Nb2Mo(0 0 1) in I4/mmm was studied in r²SCAN, where its surface energy γ equals 2.67 J m-2.
Within r²SCAN, KZn4Sb3O12 in R3 is found to have an average volume per atom of 12.5 Å³ per atom. In the lab, it shows a volume of 12.44 Å³/atom (293 K, diffraction).
Within r²SCAN, AcTiO3 in Pm-3m is found to have an E_f of -3.50 eV atom⁻¹.
CdAl4P4Se(3 0 -2) in Cm was studied in r2SCAN+rVV10, where its surface energy γ equals 0.99 J m-2.
Within the study of adsorption in HSE06+D4 (starting from r2SCAN's structures), the (10-11) surface of YCu2P2 in P-3m1 is found to have an adsorption energy ΔE_H calculated with HSE06+D4 of -0.55 eV.
AgCuVO4 in Pnma was studied in r2SCAN+U, where its average volume per atom equals 11.9 Å³ per atom.
Within HSE06 with spin-orbit coupling where it matters, averaged at 300 K, over all directions, ilmenite-type TiSnO3 (carriers: holes) is found to have a direction-averaged hole mass from HSE06 of 0.44 m0.
Within r²SCAN, α-MnMoO4 is found to have a largest atomic magnetic moment of 4.07 Bohr magnetons, a μ_0M of 0.00 T and a min(E_non-FM) − E_FM of -13 meV per magnetic atom.
Pr2Co2Al in Immm was studied in PBEsol, where its E_f equals -0.20 eV atom⁻¹.
Within HSE06, KBiO2 in C2/c is found to have a net spin moment of 0.00 Bohr magnetons per atom.
Sn2As2Se5 in P-3m1 was studied in HSE06+D3, where its calculated E_gap equals 0.26 eV.
BeNi7C32O32 in R3 was studied in DD-r2SCANH, where its E_g^dir − E_g (DD-r2SCANH) equals 0.00 eV.
Within r2SCAN+D4, Li2TeCl6 in P-31m is found to have a bulk modulus B of 15 GPa.
Within the RPA on formation and cohesion (on r2SCAN's orbitals), NiAuBi2 in P-3m1 is found to have a RPA energy of formation ΔE_f of -0.03 eV atom⁻¹ and a cohesive energy E_coh from ACFDT-RPA of 3.18 eV atom⁻¹.
Pd3InSb2 in Cmcm was studied in r²SCAN, where its average volume per atom equals 20.3 Å³ per atom.
Within r2SCAN+rVV10, matlockite-type SrClF in P4/nmm is found to have a bulk modulus B of 58 GPa. In the lab, it shows a bulk modulus of 61 GPa.